{"compound": "bcc Au", "method": "r2SCAN+rVV10", "V/N [Å3/atom]": 17, "expt.": "Au (Fm-3m): volume 16.88 Å³/atom (293 K, diffraction)"}
{"compound": "lanthanum aluminum oxide LaAlO3", "space_group": "Imma, no. 74", "system": "at 4.5 GPa", "method": "GGA-PBEsol", "longest Al–neighbour distance in the first coordination sphere [Å]": 1.884, "volumetric change [%]": -2.161}
{"compound": "alumotantite (AlTaO4)", "system": "+1.6% biaxial strain in the (010) plane, other dimensions held", "method": "MACE-MPA-0 (machine-learned potential)", "ΔE vs. the undeformed cell [meV per atom]": 8.290, "average in-plane normal stress (+ tensile, − compressive) [GPa]": 7.754}
{"compound": "hexagonal ZnSe", "method": "GGA-PBEsol", "remark": "without LO-TO splitting", "maximum zone-center phonon frequency (no LO-TO splitting) [cm-1]": 214, "expt.": "ZnSe (zinc blende, F-43m): highest zone-centre phonon 205 cm⁻¹ (powder, 300 K, Raman scattering)"}
{"compound": "titanium cobalt silicide Ti3CoSi8", "space_group": "Pm-3m, no. 221", "method": "r²SCAN", "theoretical E_g [eV]": 0.0}
{"compound": "Co3NiGeSi3", "space_group": "Pm", "method": "GGA-PBEsol", "mean Co-site bond distance (CN = 10) [Å]": 2.482}
{"compound": "Na2AgSbBr6", "space_group": "Fm-3m, no. 225", "method": "r²SCAN", "mass density [g/cm³]": 3.682, "mean nearest-neighbor separation [Å]": 2.997, "lattice parameter a [Å]": 11.09, "mean Na-site bond distance (CN = 12) [Å]": 3.919}
{"compound": "ordered AlP0.5As0.5", "space_group": "P-4m2, no. 115", "method": "PET-MAD-S 1.6 (machine-learned potential)", "min. optical phonon freq. at Γ (imag. as negative) [cm-1]": 127.6}
{"compound": "In6PAs5", "space_group": "P3m1", "method": "r²SCAN", "V/N [Å3/atom]": 28}
{"compound": "ordered Ge0.125Si0.875", "space_group": "Pmm2, no. 25", "system": "at 2 GPa", "method": "GFN1-xTB (tight binding)", "remark": "without LO-TO splitting", "maximum zone-center phonon frequency (no LO-TO splitting) [cm-1]": 460}
{"compound": "Zr2CSn MAX phase", "space_group": "P63/mmc", "system": "+0.75% biaxial strain in the (0001) plane", "method": "r²SCAN", "lattice parameter a [Å]": 3.405, "cell length c [Å]": 14.56, "mass density [g/cm³]": 7.115, "mean nearest-neighbor separation [Å]": 2.518, "minimum first-shell distance around Zr [Å]": 2.323, "longest Zr–neighbour distance in the first coordination sphere [Å]": 2.323, "expt.": "unstrained Zr2CSn (MAX phase, P63/mmc): a = 3.35, c = 14.57 Å; unstrained Zr2CSn (P63/mmc): density 7.16 g/cm³"}
{"compound": "L10 TiAl", "method": "r²SCAN", "DOS within ~0.2 eV of E_F [states/eV per atom]": 0.784, "average Fermi velocity [10⁵ m/s]": 4.142, "energy per atom referenced to the P-6m2 structure [meV per atom]": -179.3}
{"compound": "WMo2VSO7", "space_group": "Cm, no. 8", "method": "PBE+D3(BJ)", "lattice parameter a [Å]": 21.49, "unit-cell parameter b [Å]": 2.846, "cell length c [Å]": 4.905, "mass density [g/cm³]": 6.482, "mean nearest-neighbor separation [Å]": 2.031, "lattice angle β of the conventional cell [deg]": 102.9}
{"compound": "intermetallic CaMn2Pb2", "space_group": "I4/mmm, no. 139", "system": "spins ferromagnetic", "method": "LDA (VWN)", "DOS within ~0.4 eV of E_F [states/eV per atom]": 0.855, "spin polarization near E_F [%]": -34.46, "largest atomic spin magnetic moment [μB]": 3.601}
{"compound": "tungsten chromium oxide WCr3O8", "space_group": "Cmmm, no. 65", "system": "-1.6% biaxial strain in the (001) plane", "method": "GGA-PBEsol", "remark": "doubtful", "ΔE vs. the undeformed cell [meV per atom]": 6.912}
{"compound": "Tl2AlGaSe2Te2", "system": "two-dimensional crystal", "method": "HSE06+D3(BJ)", "theoretical E_g [eV]": 1.5}
{"compound": "titanium tungsten oxide TiWO5", "space_group": "Pm, no. 6", "method": "PET-OMat-S (machine-learned potential)", "remark": "without LO-TO splitting", "maximum zone-center phonon frequency (no LO-TO splitting) [cm-1]": 889}
{"compound": "cubic ZrO2", "space_group": "Fm-3m, no. 225", "system": "at 6 GPa", "method": "GGA-PBE", "average electron effective mass [m_e]": 0.80}
{"compound": "holmium ruthenium germanide HoRu2Ge2", "space_group": "I4/mmm, no. 139", "method": "GGA-PBEsol", "V/N [Å3/atom]": 17}
{"compound": "magnesium titanium oxide MgTiO3", "space_group": "P4mm, no. 99", "method": "MACE-MPA-0+D3(BJ) (machine-learned potential)", "remark": "without LO-TO splitting", "maximum zone-center phonon frequency (no LO-TO splitting) [cm-1]": 838, "expt.": "MgTiO3 (R-3): highest zone-centre phonon 714 cm⁻¹ (powder, 293 K, Raman spectroscopy)"}
{"compound": "NiIBr", "space_group": "R3m, no. 160", "method": "rev-vdW-DF2", "largest atomic spin magnetic moment [μB]": 1.269}
{"compound": "ordered WS1.5Te0.5", "space_group": "P3m1, no. 156", "system": "-3.6% uniaxial strain along [1-100]", "method": "HSE", "theoretical E_g^dir [eV]": 1.744}
{"compound": "rock-salt HfN", "system": "at 1.5 GPa", "method": "MACE-MPA-0 (machine-learned potential)", "V/N [Å3/atom]": 12, "expt.": "HfN (Fm-3m) at ambient pressure: volume 11.53 Å³/atom (diffraction)"}
{"compound": "hafnium titanium vanadium selenide Hf2TiVSe8", "space_group": "Pm, no. 6", "method": "GGA-PBE", "V/N [Å3/atom]": 26}